First-principles data

At the GGA-PBEsol level, NbMo₃ (P4/mmm) shows a volume of 16 Å³ per atom.

According to r²SCAN+rVV10, Sr₂As₂O₂S₃ (C2/m) has a volume of 20 Å³ per atom.

According to EAM (force field), Mg₂PtCu (Fm3̄m) has a volume of 18 Å³ per atom.

At the PET-MAD-S 1.6 (machine-learned potential) level, AgInSn (P4₂/mmc) shows a volume of 25 Å³ per atom.

Measurements on unstrained Mg2GeO4 (Fd-3m) find a volume of 10.01 Å³/atom (diffraction). At the rigid-ion Morse (force field) level, Mg₂GeO₄ (Fd3̄m) (-1.5% uniaxial strain along [001]) shows a volume of 10 Å³ per atom.

Experiment gives K3InCl6 (P21/c) a volume of 27.65 Å³/atom (295 K, diffraction). At the vdW-DF3-opt1 level, K₃InCl₆ (R3̄) shows a volume of 29 Å³ per atom.

At the mBEEF level, YV₂Ge₂ (I4/mmm) shows a volume of 17 Å³ per atom.

At the vdW-DF3-opt1 level, AuCuZn₄ (C2/m) shows a volume of 14 Å³ per atom.

In the lab, SrI2 (Pbca) shows a volume of 41.45 Å³/atom (diffraction). According to optB88-vdW, SrI₂ (R3̄m) has a volume of 46 Å³ per atom.

According to r²SCAN, Al3In3SbAs5 (Cm) has a volume of 27 Å³ per atom.

According to PET-OMat-S (machine-learned potential), Ca2La4Pd5Pt (I4/mmm) has a volume of 24 Å³ per atom.

At the HISS level, HfPd₆Zn (P4/mmm) shows a volume of 15 Å³ per atom.

As measured, Pt3Ag (Pm-3m) has a volume of 14.83 Å³/atom (diffraction). According to EAM (force field), L12 Pt₃Ag (Pm3̄m) has a volume of 15 Å³ per atom.

At the GGA-PBEsol level, Ti₂MoRu (P4/mmm) shows a volume of 15 Å³ per atom.

In experiments on GaP (F-43m), the volume is 20.24 Å³/atom (diffraction). According to GGA-PBEsol, hexagonal GaP has a volume of 20 Å³ per atom.

At the r²SCAN+D3(BJ) level, WV3S8 (P-6m2) shows a volume of 18 Å³ per atom.

According to r²SCAN, Ga₄P₃As (P4̄3m) has a volume of 21 Å³ per atom.

According to rVV10, Bi₃InS₆ (R3m) (+3% biaxial strain in the (0001) plane) has a volume of 27 Å³ per atom.

According to HSE, MgPtPd2 (P4/mmm) (-1% biaxial strain in the (001) plane) has a volume of 15 Å³ per atom.

At the SCAN+rVV10 level, Sn₃Pb₂Si₃ (P3m1) shows a volume of 30 Å³ per atom.

At the PET-OMAD-S (machine-learned potential) level, VSn (P213) shows a volume of 17 Å³ per atom.

At the r²SCAN level, Ca₃AgSn₂ (P4/mmm) shows a volume of 27 Å³ per atom.

According to OFR2, γ-TiAl has a volume of 16 Å³ per atom.

At the LDA level, chalcopyrite CdGeAs2 (I-42d) shows a volume of 24 Å³ per atom.

At the GGA-PBEsol level, CsH₂N (Cm) (+2% biaxial strain in the (100) plane) shows a volume of 19 Å³ per atom.

According to AM05, BaSr₂CaSe₄ (P2/m) has a volume of 31 Å³ per atom.

According to r²SCAN, MgCd₂O₃ (Immm) has a volume of 12 Å³ per atom.

At the PET-OMat-S+D3(BJ) (machine-learned potential) level, Sc₂GaAlN₄ (P4/mmm) (+1.2% biaxial strain in the (001) plane) shows a volume of 10 Å³ per atom.

According to B3LYP, CaInO₆I (P312) has a volume of 14 Å³ per atom.

In the lab, unstrained LiC2HO2 (P-1) shows a volume of 9.79 Å³/atom (120 K, diffraction). According to GGA-PBEsol, LiC₂HO₂ (P1̄) (+1.5% uniaxial strain along [100]) has a volume of 10 Å³ per atom.

In experiments on TiO2 (P42/mnm), the volume is 10.41 Å³/atom (diffraction). According to r²SCAN, TiO₂ (C2/m) has a volume of 12 Å³ per atom.

According to LAK, Hf3ZrC4 (Pm-3m) has a volume of 13 Å³ per atom.